Calculated properties

1. SSbTe2Y2 [#164]: DFT (r2SCAN) V/N 28.2 A^3/atom
2. AsIn4N3 [#38]: MACE-MPA-0 (machine-learned potential) V/N 18.9 A^3/atom
3. hafnium monocarbide [#194], starting model isostructural with NiAs: DFT (PBE) V/N 13.2 A^3/atom
4. O8Si3Ti [#143], under 1.5 GPa: DFT (PBEsol) V/N 16.6 A^3/atom
5. Cd3Mg2Te6Zn [#21], -0.5% [100] uniaxial strain: DFT (PBE) V/N 34.4 A^3/atom
6. In2NP [R3m]: DFT (PBEsol) V/N 20.1 A^3/atom
7. CaO4SrTi [#107]: MACE-MPA-0 (machine-learned potential) V/N 13.4 A^3/atom
8. OZr3 [#182], -1.5% [11-20] uniaxial strain: DFT (PBE) V/N 17.9 A^3/atom [measured: unstrained OZr3 (R-3c): volume 17.83 Å³/atom (diffraction)]
9. MgO3Zn2 [#156]: DFT (PBEsol) V/N 11.9 A^3/atom
10. MnZnOTe [P3m1], -2% biaxial strain in the (0001) plane: DFT (PBE) V/N 20.2 A^3/atom
11. MAB phase AlB2Mo2: DFT (PBEsol) V/N 10.9 A^3/atom
12. ReSSe [#187]: PBE+D3(BJ) V/N 17.9 A^3/atom
13. Cu2NiSn [#38]: DFT (PBEsol) V/N 13.3 A^3/atom [measured: Cu2NiSn (Fm-3m): volume 13.26 Å³/atom (diffraction)]
14. NiPt [#156], ferromagnetic: revPBE V/N 13.9 A^3/atom
15. Se4SnV [#164], -1.5% [11-20] uniaxial strain: PBE+D3(BJ) V/N 22.3 A^3/atom
16. nickel titanium [#51], under 9 GPa: DFT (PBEsol) V/N 12.3 A^3/atom [measured: TiNi (P21/m) at ambient pressure: volume 13.69 Å³/atom (diffraction)]
17. Al2N5Sc3 [#166]: DFT (PBE) V/N 10.3 A^3/atom
18. LiPb [#38]: PET-MAD-S 1.6 (machine-learned potential) V/N 23.3 A^3/atom [measured: LiPb (R-3m): volume 22.21 Å³/atom (diffraction)]
19. B32 sodium thallide: PBE+D4 V/N 27.5 A^3/atom [measured: volume 26.19 Å³/atom (diffraction)]
20. As2In6P3Sb [#157], biaxial ε∥ = -1%, (0001) plane: PET-MAD-S 1.6 (machine-learned potential) V/N 27.6 A^3/atom
21. Ni9Al3C [P4/mmm]: MACE-MPA-0 (machine-learned potential) V/N 11.1 A^3/atom
22. Sn3Si4C3Ge4 [R3m]: rVV10 V/N 19.3 A^3/atom
23. CuMn6Pt5 [#47]: DFT (PBE) V/N 14.8 A^3/atom
24. Ba2Sn3 [Immm]: PET-OMat-S (machine-learned potential) V/N 36.9 A^3/atom
25. MnSe [R-3m]: PBEsol+U V/N 20.4 A^3/atom [measured: MnSe (P63mc): volume 24.70 Å³/atom (diffraction)]
26. AuCuSn2 [#148], biaxial ε∥ = -1%, (0001) plane: DFT (LDA) V/N 19.7 A^3/atom
27. Al11Ta2Ti3 [#99], +2.4% [100] uniaxial strain: EAM (force field) V/N 17.0 A^3/atom
28. AlIn3Sb4 [#156]: PET-OMAD-S (machine-learned potential) V/N 33.1 A^3/atom
29. In4MgOP4 [#215]: DFT (PBEsol) V/N 20.3 A^3/atom
30. Ba2O6SnTi [#38], biaxial ε∥ = -1%, (001) plane: DFT (PBEsol) V/N 13.3 A^3/atom
31. CaHfP4Pd4 [#12], -2% [010] uniaxial strain: DFT (PBE) (remark: doubtful: the cell's symmetry or starting geometry may have kept it from a lower structure) V/N 16.3 A^3/atom
32. MgZnSSe [P4/mmm]: PET-OMat-S (machine-learned potential) V/N 18.8 A^3/atom